Computed values

According to DFT (PBE), NaLiNb2O6 (R3, no. 146) (+1.6% (0001) biaxial strain, out-of-plane dimension fixed) has an elastic strain energy of 5.111 meV per atom and an average in-plane stress (tensile positive) of 4.416 GPa.
At the SevenNet-0 (machine-learned potential) level, GaCdInO4 (R3m, no. 160) shows an E_f of -1.5 eV/atom.
According to PET-MAD-S 1.6 (machine-learned potential), NbSi4C5 (P3m1, no. 156) (remark: without LO-TO splitting) has a top zone-centre optical mode of 862 cm⁻¹.
At the PET-OMAD-S (machine-learned potential) level, rock-salt YAs (Fm-3m, no. 225) (pressure: 3 GPa) shows a cell volume per atom of 23 Å3/atom. In experiments on YAs (Fm-3m) at ambient pressure, the volume is 24.21 Å³/atom (diffraction).
At the DFT (r2SCAN) level, Ag2PbO2 (C2/c, no. 15) (-4.5% (001) biaxial strain, out-of-plane dimension fixed) shows an average nearest-neighbor distance of 2.096 angstrom, a shortest bond length from Ag to its first coordination sphere of 2.059 angstrom and a maximum distance from Ag to its first-shell neighbors of 2.078 angstrom.
At the PBE+U level, SrAl2TiO6 (I-42m, no. 121) shows an average electron effective mass of 1.49 m_0.
At the DFT (r2SCAN) level, Ti4V3N7 (C2/m, no. 12) shows an E_f of -1.7 eV/atom.
According to vdW-DF2, In2GaAlP4 (R3m, no. 160) ([11-20] axis strained by +2.4%, remaining dimensions unchanged) has a hole effective mass (harmonic mean over directions) of 0.177 m_0.
According to DFT (PBEsol), Mn2CoNi2 (I4mm, no. 107) (remark: doubtful) has a near-Fermi-level density of states (DOS, window half-width ≈ 0.2 eV) of 1.313 states/eV per atom, an electron spin polarization in an energy window around E_F of -7.69 % and a largest single-site spin moment (m_max) of 1.150 Bohr magnetons.
According to DFT (LDA), PdNiSi (P3m1) (remark: doubtful: it includes the strain energy of another functional's geometry) has an E_f of -0.5 eV/atom.
According to DFT (PBE), B2NAs (R3m) (on the lattice of B2NP) has a near-Fermi-level density of states (DOS, window half-width ≈ 0.2 eV) of 0.077 states/eV per atom.
According to DFT (PBE), a 2D slab of In4Te2SeS (uniaxial strain ε_xx = -1.5%, x ∥ shortest lattice vector) has an in-plane strain perpendicular to the loading direction of 0.373 %.
At the DFT (PBEsol) level, hexagonal Co2Ge (P6_3/mmc, no. 194) shows a near-Fermi-level density of states (DOS, window half-width ≈ 0.2 eV) of 1.062 states/eV per atom.
According to DFT (r2SCAN), ordered Cd0.5Zn0.5S (P-4m2, no. 115) (pressure: 4.5 GPa) has a lowest ω_opt(Γ) (< 0 if imaginary) of 62.32 cm⁻¹, an average electronic part of the relative permittivity of 5.499 and a n_avg (long-wavelength limit, mean over directions) of 2.345.
At the BLYP level, wurtzite GaP shows a cell volume per atom of 22 Å3/atom. When GaP (F-43m) is measured, the volume is 20.24 Å³/atom (diffraction).
At the CHGNet 0.3.0 (machine-learned potential) level, perovskite RbMnF3 (Pm-3m, no. 221) (+2% equibiaxial strain in (001)) shows an elastic strain energy of 4.142 meV per atom and an average in-plane stress (tensile positive) of 1.883 GPa.